Computed values

| Compound | Symmetry | Case | observed | Theory | Remark | Result |
|---|---|---|---|---|---|---|
| Ho$_3$Ni$_6$Al$_2$ | Im$\bar{3}$m, cubic | - | - | r2SCAN meta-GGA | - | plasma energy ħω_p (r2SCAN) 2.24 eV; r2SCAN square-wire resistivity ρ (w = 8 nm, T = 300 K) 97.5 μΩ·cm; Ziman resistivity ρ$_e$-ph at T = 77 K (r²SCAN) 8.92 μΩ·cm; Drude scattering time τ at 300 K 16.1 fs; r2SCAN phonon-limited TCR at 300 K 0.368 % per K; ρ$_{max}$/ρ$_{min}$ over crystal directions in r2SCAN 1.00 |
| ZrRu$_3$C | Pm$\bar{3}$m, cubic | - | - | r²SCAN with the coupling to phonons | - | electronic specific heat coefficient γ calculated with r2SCAN 3.84 mJ/(mol K²) |
| BaN | C2/m, monoclinic | - | - | r²SCAN with the coupling to phonons | - | γ (r2SCAN, with SOC correction if any) 5.76 mJ/(mol K²) |
| Tb$_2$NiSi$_3$ | P6/mmm, hexagonal | (20$\bar{2}$1) face, NSP calculation | - | r2SCAN meta-GGA | - | surface energy 1.4 J m⁻² |
| As$_2$TeSe$_2$ | C2/m, monoclinic | - | - | rev-vdW-DF2 | - | formation energy per atom -0.1 eV per atom |
| Tl$_2$HfTe$_3$ | P2$_1$/m, monoclinic | - | - | r²SCAN+rVV10 | - | lattice thermal conductivity κ$_a$ at 300 K from r2SCAN BTE calculations 0.48 W/mK; lattice thermal cond. κ$_{latt}$ ∥ b (T = 300 K, r2SCAN, Boltzmann eq.) 0.84 W/mK; lattice thermal conductivity along the c axis at 300 K (BTE, r2SCAN) 0.42 W/mK; Λ at κ$_{cum}$/κ$_L$ = 0.5 (r2SCAN phonon BTE, 300 K) 12.0 nm; lattice contribution to the thermal conductivity at 300 K (directional average, single isotope per element, r2SCAN + BTE) 0.58 W/mK; four-phonon scattering fraction for heat-carrying modes at 300 K from the Boltzmann transport equation with r2SCAN 12.4 % |
| chromium tantalate | I4$_1$md, tetragonal | - | CrTaO4 (alloy, P42/mnm): band gap 2.82 eV (UV-vis diffuse reflectance) | HSE06 hybrid DFT | - | calculated band gap 3.7 eV |
| K2VTe3O12 | R-3m | - | - | r2SCAN meta-GGA | - | mass density 4.63 g cm⁻³; decomposition energy (negative if stable) 0 meV per atom; energy of cohesion 4.19 eV per atom |
| Mn$_4$Ta$_2$O$_9$ | P$\bar{3}$c1, trigonal | (0001) face | - | r²SCAN+U | - | ionisation energy 4.4 eV |
| VMnP | Pnma | - | - | r2SCAN meta-GGA | - | V/N 12 A^3/atom |
| ordered ZnTe$_{0.5}$S$_{0.5}$ | I$\bar{4}$2d, tetragonal | (1 0 2) face | - | r2SCAN meta-GGA | - | ionisation energy 5.8 eV |
| samarium calcium oxyborate | Cm, monoclinic | - | - | r2SCAN meta-GGA | 4f moments left out | magnetic moment per atom 0.0 μB/atom |
| Mn$_3$Nb$_6$O$_{11}$ | P$\bar{3}$m1, trigonal | - | - | r2SCAN meta-GGA | - | V/N 12 A^3/atom |
| calcite-type FeBO3 | R-3c | - | density 4.28 g/cm³ (trigonal, 298 K, X-ray density) | r²SCAN+U | - | mass density 4.23 g cm⁻³; decomposition energy (negative if stable) -20 meV per atom |
| Hg2SeS | P3m1 | - | - | r²SCAN+rVV10 | - | magnetic moment per atom 0.0 μB/atom |
| YTaGe | P4/nmm, tetragonal | - | - | r²SCAN+rVV10 | - | magnetic moment per atom 0.2 μB/atom |
| ordered CdTe$_{0.5}$S$_{0.5}$ | P3m1, trigonal | - | - | strained cells' levels (r²SCAN, without spin-orbit coupling) | - | deformation potential constant for holes 3.0 eV |
| Sr2Bi2O5 | P21/m | - | - | r²SCANh | - | high-frequency dielectric constant 3.94; lowest zone-center optical phonon frequency 42 cm⁻¹; highest optical phonon frequency for q → 0 including the nonanalytic term 683 cm⁻¹ |
| AgHg$_2$GaTe$_4$ | I$\bar{4}$2m, tetragonal | (1 0 1) face | - | r²SCAN+rVV10 | perhaps lowered by a distortion | surface energy 0.3 J m⁻² |
| Hf5N2 | C2/c | - | - | r2SCAN meta-GGA | - | bulk elastic modulus 174 GPa |
| C15 CaNi$_2$ | Fd$\bar{3}$m, cubic | - | - | r2SCAN meta-GGA | - | mass density 5.80 g cm⁻³; decomposition energy (negative if stable) -4 meV per atom; energy of cohesion 3.92 eV per atom; electronic DOS g(E$_F$) 0.74 per eV per atom |
| ErVO$_3$ | Pnma, orthorhombic | - | - | r²SCAN+U, with HSE06's ε∞ | - | highest optical phonon frequency for q → 0 including the nonanalytic term 745 cm⁻¹ |
| alpha-bismuth telluride | - | - | - | optB86b-vdW | - | magnetic moment per atom 0.0 μB/atom |
| rhodium diarsenide | P2$_1$/c, monoclinic | - | - | HSE06 hybrid DFT | - | magnetic moment per atom 0.0 μB/atom |